DFT results

With GGA-PBE, we obtain for a sheet of AsSbSeTe2 (remark: doubtful) a valence band maximum below the vacuum level of 4.74 eV.

With GGA-PBEsol, we obtain for SiO2 in P213 (+2.4% uniaxial strain along [110], other dimensions held) a me* of 0.56 mₑ. Measurements on SiO2 (amorphous) find an electron mass of 0.5 m_e (film, tunnelling effective mass, thermally grown thin oxide, Fowler-Nordheim tunnelling).

With PET-MAD-S 1.6 (machine-learned potential), we obtain for orthorhombic GeSi2O6 in C222, #21 (pressurized to 12 GPa) a cell volume per atom of 13.2 Å³ per atom.

With SevenNet-0 (machine-learned potential), we obtain for rhombohedral Sr3LaTa3O12 in R3m, #160 a cell volume per atom of 13.5 Å³ per atom.

With r²SCAN, we obtain for orthorhombic ordered Zr0.5Ti0.5O2 in Cmmm, #65 (ε_biax = +1% in the (001) plane) (remark: doubtful) a me* of 0.93 mₑ.

Calculations on Li2LaIn in Fm-3m with r²SCAN yield an electronic DOS in a window of about ±0.2 eV centered on the Fermi energy of 0.247 states/eV per atom and an avg. Fermi velocity vF of 3.932 10⁵ m/s.

With GGA-PBEsol, we obtain for monoclinic Fe3Co2Ni2 in Cm, #8 a net magnetization of 1.77 μB per atom.

Calculations on tetragonal CuGaSi in P4/nmm, #129 with revPBE (remark: doubtful) yield an electronic DOS in a window of about ±0.4 eV centered on the Fermi energy of 0.280 states/eV per atom.

Calculations on Ti2GaSeS2 in C2 with PET-OMat-S (machine-learned potential) yield a bulk modulus K of 69 GPa.

Calculations on trigonal ordered WS1.5Te0.5 in P3m1, #156 (ε_[1-100] = -2.4%, uniaxial) with HSE yield a calculated bandgap energy of 1.05 eV.

With EAM (force field), we obtain for hexagonal MoAl5 in P6322, #182 a cell volume per atom of 17.0 Å³ per atom. In experiments on MoAl5 (P6322), the volume is 15.43 Å³/atom (diffraction).

With GGA-PBE, we obtain for wurtzite AlSb (ε_biax = +2% in the (10-10) plane) a lowest zone-center optical phonon frequency (negative if imaginary) of 49.78 cm^-1.